Crystal	Space group	System	Theory	Remark	Result	experiment
NiRu3	Pmmm	+2% (001) biaxial strain	PBE	-	density of states within about 0.2 eV of the Fermi level 1.222 states/eV per atom; mean Fermi velocity 3.744 10⁵ m/s; energy relative to the unstrained cell 17.68 meV/atom; mean in-plane stress, positive in tension 10.31 GPa	-
In2S2SnTe2	I-4m2	-	PBE	-	volume 28.1 Å³/atom	-
PtS4Sn	P-3m1	-	r2SCAN+rVV10	-	hole mass (harmonic mean over directions) 1.349 m_e	-
chalcopyrite silver aluminum telluride	-	+0.8% (001) biaxial strain	rev-vdW-DF2	-	volume 31.4 Å³/atom	unstrained AgAlTe2 (I-42d): volume = 29.31 Å³/atom (diffraction)
HgZnS2	P63mc	at 3 GPa	HSE06@PBE	-	calculated smallest direct gap 1.457 eV	-
Al4AsPS3	P-6m2	-	PBEsol	-	formation energy -0.48 eV/atom	-
SeSnTe	-	free-standing 2D crystal	PBE	doubtful	work function 5.41 eV	-
PdRuCo8	P2/m	-3% biaxial strain in the (010) plane	r2SCAN	-	net magnetic moment 1.56 μB/atom	-
Sc7InN8	C2/m	+1% biaxial strain in the (010) plane	r2SCAN+D3(BJ)-ATM	doubtful	mean electron effective mass 0.31 m_e	-
Al2CoRu	I4_1/amd	-	rSCAN	doubtful: it includes the strain energy of another functional's geometry	energy relative to the P4/mmm order with 33% unlike pairs -11.16 meV/atom	-
lithium carbonate	P6_3/mmc	-	HSE06@PBE	-	calculated band gap 5.87 eV	Li2CO3 (C2/c): optical gap = 7.5 eV (roughly, between 7.1 and 7.6 eV by the onset's assumed shape, at 295 K, by reflection electron energy loss spectroscopy)
ordered Al0.625In0.125Ga0.25Sb0.25As0.75	Pm	-	HSEsol	-	calculated smallest direct gap 1.373 eV	-
wurtzite gallium antimonide	-	-	r2SCAN	-	elastic Debye temperature 263.0 K	GaSb (zincblende, F-43m): Debye temperature = 274 K (200 K, calorimetric)
Cd2Se3Zn	I-4m2	-	PBEsol	-	volume 26.2 Å³/atom	-
indium nitride	-	uniaxial strain ∥ [1-100]: -0.75%	r2SCAN	-	energy relative to the unstrained cell 0.491 meV/atom; uniaxial stress, positive in tension -1.185 GPa	-
ordered NiGe0.5Si0.5	Pmm2	+2% axial strain along [100] at fixed cross-section	PBE	-	density of states within about 0.2 eV of the Fermi level 0.331 states/eV per atom; mean Fermi velocity 5.741 10⁵ m/s; energy relative to the unstrained cell 2.485 meV/atom; uniaxial stress, positive in tension 2.963 GPa	-